DFT results

Task: estimate the DFT-LDA result for Sn8CuAu (space group C222).
Answer: calculated VBM–CBM gap 0.00 eV

Task: estimate the GGA-PBEsol result for epsilon-Ti2N (space group P42/mnm).
Answer: cell parameter a 4.909 angstrom, c-axis length 3.007 angstrom, mass per unit volume 5.028 g/cm3, mean NN distance 2.061 angstrom and min. internuclear distance 2.061 angstrom
In the lab, it shows a = 4.946, c = 3.03 Å (β, TiO2 type) and a density of 4.913 g/cm³ (X-ray density).

Task: estimate the GGA-PBE result for D019 Co3Mo(0001) surface (8.2 Å film).
Answer: E_vac − E_F 5.02 eV

Task: estimate the optB88-vdW result for NbTa2N3(10-10) surface (space group P-62m) (18.0 Å film).
Answer: E_vac − E_F 4.64 eV

Q: What does MACE-MPA-0 (machine-learned potential) give for ZrSiGeO6 (space group P2)?
A: The volume per atom is 18.7 Å^3/atom.

Q: What does r²SCAN give for Ni2Pd2PtFe(100) surface (space group C2) (4.3 Å film) (remark: doubtful: it includes the strain energy of another functional's geometry)?
A: The surface energy per unit area is 1.63 J/m2.

Q: What does DFT-LDA give for a Re(Mo) center in a sheet of MoTe2 (14.3% Re) (remark: doubtful: the moment doesn't fit the electron count, so bands are partly filled on this k-mesh)?
A: The total spin magnetic moment of the cell is 0.539 Bohr magnetons and the largest on-site spin moment is 0.134 Bohr magnetons.

Task: estimate the GGA-PBE result for ordered Mg0.5Zn0.5O(11-20) surface (space group P3m1) (6.6 Å film).
Answer: mean NN distance 1.928 angstrom, film thickness measured between the outermost atomic centers 5.036 angstrom and min. internuclear distance 1.888 angstrom

Task: estimate the PBE+D3(BJ) result for vanadium on the Mo site (next to 6 S) in Mo4S4SeTe3 (space group P3m1) (8.33% V).
Answer: cell parameter a 3.291 angstrom, c-axis length 25.38 angstrom, mean dopant–neighbour distance over the 6 closest atoms 2.378 angstrom and ΔV_atom/V_atom -0.632 %

Task: estimate the PET-OMAD-S (machine-learned potential) result for InCuSTe(11-20) surface (space group R3m) (6.3 Å film).
Answer: surface energy per unit area 0.34 J/m2

Q: What does GGA-PBEsol give for rhombohedral In2O3?
A: The volume per atom is 13.0 Å^3/atom.
As measured, In2O3 (R-3c) has a volume of 12.61 Å³/atom (diffraction).

Task: estimate the LAK result for AlSc6YN8 (space group C2/m).
Answer: calculated maximum gap around the Fermi energy 0.797 eV and calculated gap between the highest occupied and lowest unoccupied levels 0.797 eV